1. InGaTe2, sheet: PBE+D3(BJ) (remark: without LO-TO splitting) maximum zone-center phonon frequency (no LO-TO splitting) 248 cm^-1
2. 2H-WTe2 [P63/mmc]: rVV10 lattice constant a 3.597 Å, lattice parameter c 14.26 Å, crystal density 9.126 g/cm^3, mean nearest-neighbor separation 2.768 Å, minimum first-shell distance around Te 2.768 Å, longest Te bond length in the first coordination shell 2.768 Å [measured: WTe2 (Pmn21): density = 9.4 g/cm³]
3. SiBr3 [C2/m], +3.38% shear, axes [100] and [010]: r2SCAN+D3(BJ) ΔE vs. the undeformed cell 0.730 meV/atom, shearing stress 0.205 GPa
4. Cd7S5Se2 [R3m], biaxial ε∥ = -1.5%, (0001) plane: PBE (0001) out-of-plane strain 1.257 %
5. Fe6TeSe5 [R32]: PBE volume per atom 17.7 Å³/atom
6. ZnAl2O4 spinel [Fd-3m]: rigid-ion Morse (force field) volume per atom 9.3 Å³/atom [measured: volume = 9.46 Å³/atom (diffraction)]
7. Ti5C2N3 [I4/mmm], +1% biaxial strain in the (110) plane: PBEsol volume per atom 9.7 Å³/atom
8. NbWMo2Ge8 [Pmmm], +1% axial strain in the [100] direction: PBE N(E) within ~0.4 eV of EF 0.313 states/eV per atom, ΔE vs. the undeformed cell 0.974 meV/atom, uniaxial stress σ (positive in tension) 2.011 GPa
9. LaAgAl3 [I4mm]: RPBE N(E) within ~0.2 eV of EF 0.277 states/eV per atom
10. ScAlO3 [R3c]: rigid-ion Morse (force field) (remark: without LO-TO splitting) maximum zone-center phonon frequency (no LO-TO splitting) 826 cm^-1
11. TmCr2B [P6222]: PBE volume per atom 14.4 Å³/atom
12. SbGa3AlP5 [R3m]: PBEsol volume per atom 21.8 Å³/atom
13. W2CuAl5 [P4/mmm], biaxial ε∥ = +1.6%, (110) plane: SCAN (remark: doubtful) N(E) within ~0.2 eV of EF 0.102 states/eV per atom
14. FePtGe2 [P21], biaxial ε∥ = +2.4%, (001) plane: PBE longest Fe bond length in the first coordination shell 2.806 Å, (001) out-of-plane strain -3.619 %
15. RuNiAl2 [Cmmm]: PW91 theoretical electronic band gap 0.00 eV
16. AgH2N [I-4], 2 GPa: PET-OMat-S (machine-learned potential) volume per atom 10.6 Å³/atom
17. Pt2Ni5 [R-3m], ferromagnetic (11-20) planes stacked antiferromagnetically: PBEsol magnetic moment per atom 0.00 μB/atom
18. YNbO4 [P21], biaxial ε∥ = -0.8%, (100) plane: PBEsol lattice constant a 5.190 Å, b 5.135 Å, lattice parameter c 5.291 Å, crystal density 5.846 g/cm^3, mean nearest-neighbor separation 2.015 Å, minimum first-shell distance around Nb 1.928 Å [measured: unstrained YNbO4 (C2/c): density = 5.52 g/cm³]
19. InGaO3 [C2/m], 8 GPa: PBEsol volume per atom 11.0 Å³/atom [measured: InGaO3 (P63/mmc) at ambient pressure: volume = 11.42 Å³/atom (diffraction)]
20. AuAlSSe [Cc], on the lattice of AgAlSSe: r2SCAN me* 0.41 m_0
21. TiHfO4 [Cmmm]: rSCAN theoretical electronic band gap 2.53 eV [measured: TiHfO4 (orthorhombic, Pbcn): optical gap = 3.42 eV (film, annealed, indirect allowed transition, XPS Hf:Ti 0.38:0.62, optical absorption)]
22. SrZnO2 [Pnma]: PBEsol formation energy per atom -2.18 eV atom⁻¹
23. TaVS5 [I4mm], at 4 GPa: PET-MAD-S 1.6 (machine-learned potential) volume per atom 29.1 Å³/atom
24. PbCdSSe [P4/mmm]: r2SCAN N(E) within ~0.2 eV of EF 0.110 states/eV per atom
25. B2 YRh, -2.25% axial strain in the [001] direction: r2SCAN N(E) within ~0.2 eV of EF 0.460 states/eV per atom
26. AlIn3P4 [P-43m]: PBE (remark: without LO-TO splitting) maximum zone-center phonon frequency (no LO-TO splitting) 382 cm^-1
27. Ru5Pt3 [P-6m2], biaxial ε∥ = -1%, (0001) plane: PBEsol N(E) within ~0.2 eV of EF 1.065 states/eV per atom, ΔE vs. the undeformed cell 5.306 meV/atom, average in-plane stress (tensile positive) -6.453 GPa
28. BaHg2CTe [P3m1]: PBE N(E) within ~0.2 eV of EF 0.064 states/eV per atom
29. RuWO5 [I4mm], 6 GPa: PBE volume per atom 16.4 Å³/atom
30. beta-Sn3N4: revPBE+D3(BJ) formation energy per atom 0.24 eV atom⁻¹
31. ScGe2SbS5, 2D sheet: PBE (remark: doubtful) ionization potential (IP) 6.42 eV
32. TiWTe8 [P422], +1.2% biaxial strain in the (001) plane: PBEsol (001) out-of-plane strain -0.437 %